DFT results

| crystal | space group | theory | result | observed |
|---|---|---|---|---|
| Ga2B2N3P | P3m1, trigonal | r2SCAN+D3(BJ) | density 4.166 g/cm³; mean distance to the nearest neighbour 1.875 Å; lattice constant a 2.620 Å; lattice constant c 15.69 Å; mean distance from the Ga site to its first shell of neighbours 2.546 Å | - |
| FeIr3Ni2 | P3m1, trigonal | DFT (PBEsol) | density 16.70 g/cm³; mean distance to the nearest neighbour 2.498 Å; lattice constant a 2.652 Å; lattice constant c 12.24 Å; mean distance from the Fe site to its 12 nearest neighbours 2.583 Å | - |
| ordered Mg0.5Hg0.5O5 | C2/m, monoclinic | PBE+D3(BJ) | density 4.035 g/cm³; mean distance to the nearest neighbour 1.519 Å; lattice constant a 7.565 Å; lattice constant b 6.599 Å; lattice constant c 7.125 Å; β of the conventional cell 117.1 ° | - |
| B2 AuCd | Pm-3m, cubic | DFT (PBEsol) | density 14.01 g/cm³; mean distance to the nearest neighbour 2.877 Å; lattice constant a 3.323 Å; mean distance from the Cd site to its 8 nearest neighbours 2.877 Å | a = 3.32 Å; AuCd (trigonal, P31m): density 14.02 g/cm³ (298 K, X-ray density, X-ray diffraction) |
| RuCoIr | I4mm, tetragonal | DFT (PBEsol) | density 15.49 g/cm³; mean distance to the nearest neighbour 2.558 Å; lattice constant a 2.642 Å; mean distance from the Ir site to its 12 nearest neighbours 2.629 Å | - |
| ordered Hf0.5Ti0.5O2 | Pc, monoclinic | DFT-LDA | density 7.686 g/cm³; mean distance to the nearest neighbour 1.898 Å; lattice constant a 4.894 Å; lattice constant b 4.909 Å; lattice constant c 5.259 Å; β of the conventional cell 96.78 ° | Hf0.5Ti0.5O2 (Pbcn): density 7.21 g/cm³ |
| NbZrGe2O8 | P-4m2, tetragonal | DFT (PBEsol) | density 6.018 g/cm³; mean distance to the nearest neighbour 1.947 Å; lattice constant a 3.460 Å; lattice constant c 10.54 Å; mean distance from the Ge site to its 4 nearest neighbours 1.947 Å | - |
| K3CrF6 | Fm-3m, cubic | DFT (PBEsol) | density 2.858 g/cm³; mean distance to the nearest neighbour 2.195 Å; lattice constant a 8.699 Å; mean distance from the Cr site to its 6 nearest neighbours 1.905 Å | a = 8.54 Å (cubic, X-ray powder diffraction) |
| ordered W0.5Mo0.5O2 | Cmmm, orthorhombic | DFT (PBEsol) | density 8.711 g/cm³; mean distance to the nearest neighbour 1.963 Å; lattice constant a 6.968 Å; lattice constant b 6.992 Å; lattice constant c 2.690 Å; mean distance from the Mo site to its 6 nearest neighbours 2.019 Å | - |
| Co4HfTiSi4 | Cmmm | DFT (PBE) | density 7.272 g/cm³; mean distance to the nearest neighbour 2.353 Å; lattice constant a 5.223 Å; lattice constant b 9.618 Å; lattice constant c 5.223 Å; mean distance from the Ti site to its 16 nearest neighbours 2.943 Å | - |
| CuAu-ordered GaAlAs2 | P-4m2 | DFT (PBE) | density 4.325 g/cm³; mean distance to the nearest neighbour 2.484 Å; lattice constant a 4.062 Å; lattice constant c 5.736 Å; mean distance from the As site to its 4 nearest neighbours 2.486 Å | - |
| ordered HfS1.5Se0.5 | P3m1, trigonal | PBE+D3(BJ) | density 6.541 g/cm³; mean distance to the nearest neighbour 2.558 Å; lattice constant a 3.631 Å; lattice constant c 23.66 Å; mean distance from the Hf site to its 6 nearest neighbours 2.569 Å | - |